MgS (F-43m)
functional: DFT (PBEsol)
volume: 22.5 Å³ per atom
lab value: MgS (Fm-3m): volume 17.61 Å³/atom (diffraction)

FeNi<sub>6</sub>Pt (P4/mmm), +1.5% biaxial strain parallel to (001)
functional: DFT (PBEsol)
volume: 11.3 Å³ per atom

Zr2GeSiO8 (P-4m2), +3% biaxial strain in the (100) plane, other dimensions held
functional: PET-OMat-S (machine-learned potential)
energy relative to the unstrained cell: 27.62 meV/atom
mean in-plane stress, positive in tension: 5.604 GPa

ordered LiTa<sub>0.5</sub>Nb<sub>0.5</sub>O<sub>3</sub> (R-3)
functional: PET-OMat-S (machine-learned potential)
lowest optical phonon at the zone centre (negative if imaginary): -110.2 cm⁻¹

As<sub>2</sub>BGa (P-4m2)
functional: DFT (PBE)
density: 5.175 g/cm³
mean distance to the nearest neighbour: 2.236 Å
lattice constant a: 3.692 Å
lattice constant c: 5.423 Å
mean distance from the B site to its 4 nearest neighbours: 2.175 Å

hexagonal InNi<sub>2</sub> (P6<sub>3</sub>/mmc)
functional: DFT (PBEsol)
remark: doubtful
density of states within about 0.2 eV of the Fermi level: 0.616 states/eV per atom

1T-HfSe2 (P-3m1)
functional: B3PW91
calculated smallest direct gap: 2.619 eV
lab value: smallest direct gap 2.02 eV (1T, reflectivity)

CuPt (P4/mmm)
functional: DFT (PBE)
density: 15.46 g/cm³
mean distance to the nearest neighbour: 2.671 Å
lattice constant a: 2.761 Å
lattice constant c: 3.644 Å
shortest distance from Pt to another atom: 2.671 Å
lab value: CuPt (rhombohedral mineral, R-3m): density 15.63 g/cm³ (calculated from X-ray cell)

O<sub>3</sub>PbSr (I4/mcm)
functional: vdW-DF-cx
remark: doubtful: it includes the strain energy of another functional's geometry
energy relative to the Cmcm structure: 45.11 meV/atom

HfTi3O8 (R-3m)
functional: DFT (PBE)
mean electron mass: 0.93 electron masses

HfO<sub>2</sub> (P4<sub>2</sub>/nmc), uniaxial ε_[001] = +2%, ε<sub>⊥</sub> = 0
functional: HSE06@PBE
calculated band gap: 6.46 eV
lab value: HfO2 (phase not stated): band gap 6.0 eV (gate oxide)

InPbS (R-3m)
functional: DFT-LDA
density of states within about 0.2 eV of the Fermi level: 0.576 states/eV per atom

PtSe<sub>2</sub>, freestanding sheet, biaxial strain ε<sub>∥</sub> = +4.8%
functional: DFT (PBE)
energy relative to the unstrained cell: 49.79 meV/atom
mean in-plane stress, positive in tension: 3.780 N/m

Sr2TiSnO6 (P4/mmm)
functional: MACE-MPA-0 (machine-learned potential)
volume: 13.0 Å³ per atom

goethite (FeHO<sub>2</sub>), +1.5% biaxial strain parallel to (001)
functional: DFT (PBE)
remark: not the ground state
net moment: 1.13 μB per atom

ordered Hg<sub>0.5</sub>Zn<sub>0.5</sub>S<sub>0.75</sub>Se<sub>0.25</sub> (P3m1)
functional: DFT (PBEsol)
remark: without LO-TO splitting
top optical phonon: 323 cm⁻¹

Co<sub>7</sub>Ge<sub>6</sub>Zr<sub>4</sub> (Im-3m), -3% strain applied along the [001] axis
functional: DFT (PBE)
volume: 14.2 Å³ per atom

IrLiO<sub>6</sub>Sr<sub>3</sub> (R-3c), -0.5% biaxial strain parallel to (0001)
functional: DFT (PBEsol)
density of states within about 0.4 eV of the Fermi level: 0.401 states/eV per atom
spin polarisation near the Fermi level: -47.09 %
largest spin moment on one atom: 1.062 μB
energy relative to the unstrained cell: 0.607 meV/atom
mean in-plane stress, positive in tension: -1.194 GPa

MoWSe4 (P-3m1)
functional: HSE06@PBE
calculated band gap: 1.19 eV
lab value: Mo0.5W0.5Se2 (monolayer, P63/mmc): optical gap 1.57 eV (monolayer, 300 K, photoluminescence)

HfTi4C2N3 (Imm2), +2% biaxial strain in the (001) plane
functional: DFT (PBE)
density of states within about 0.2 eV of the Fermi level: 0.334 states/eV per atom
energy relative to the unstrained cell: 14.19 meV/atom
mean in-plane stress, positive in tension: 10.86 GPa

defect chalcopyrite ZnGa2S4 (I-4), +2% biaxial strain in the (001) plane
functional: r2SCAN meta-GGA
hole mass (harmonic mean over directions): 0.508 m_e
energy relative to the unstrained cell: 3.210 meV/atom
mean in-plane stress, positive in tension: 1.295 GPa

ordered Ga<sub>0.25</sub>Al<sub>0.75</sub>Sb<sub>0.5</sub>As<sub>0.5</sub> (Pm), -1% strain applied along the [010] axis
functional: HSE06@PBE
calculated smallest direct gap: 1.010 eV

Al<sub>3</sub>AsPSb (P3m1)
functional: PET-OMat-S (machine-learned potential)
volume: 24.7 Å³ per atom

AlBNP (Cm), +0.5% strain applied along the [001] axis
functional: revPBE
density of states within about 0.2 eV of the Fermi level: 0.131 states/eV per atom
energy relative to the unstrained cell: 0.183 meV/atom
uniaxial stress, positive in tension: 1.072 GPa

B11 ZrAg (P4/nmm)
functional: r2SCAN meta-GGA
volume: 20.0 Å³ per atom
lab value: volume 19.85 Å³/atom (diffraction)

Ba<sub>2</sub>F<sub>2</sub>FeGaO<sub>4</sub> (I4/mmm)
functional: DFT (PBE)
volume: 13.7 Å³ per atom

KS<sub>2</sub>V (R3m)
functional: DFT (PBEsol)
density of states within about 0.2 eV of the Fermi level: 1.052 states/eV per atom
mean Fermi velocity: 0.771 10⁵ m/s
spin polarisation near the Fermi level: 99.96 %
largest spin moment on one atom: 1.786 μB

Se<sub>2</sub>Te<sub>2</sub>VW (P3m1), lattice fixed to that of TaWSe<sub>2</sub>Te<sub>2</sub>
functional: rev-vdW-DF2
net moment: 0.14 μB per atom

ordered W<sub>0.75</sub>Mo<sub>0.25</sub>SeTe (P3m1), -2% biaxial strain parallel to (0001)
functional: rev-vdW-DF2
lattice constant a: 3.350 Å
lattice constant c: 27.57 Å
density: 9.132 g/cm³
mean distance to the nearest neighbour: 2.613 Å
shortest distance from Se to its first shell of neighbours: 2.534 Å
longest distance from Se to its first shell of neighbours: 2.549 Å

PbSSeSn (P4/mmm), +2% strain applied along the [110] axis
functional: LAK
volume: 29.2 Å³ per atom

ordered Ni<sub>2</sub>Ge<sub>0.5</sub>Si<sub>0.5</sub> (C2/m)
functional: DFT (PBE)
volume: 11.5 Å³ per atom

ordered SnS<sub>1.25</sub>Se<sub>0.75</sub>, freestanding sheet, -1% in-plane uniaxial strain perpendicular to the shortest lattice vector
functional: HSEsol
remark: doubtful
ionization potential: 6.60 eV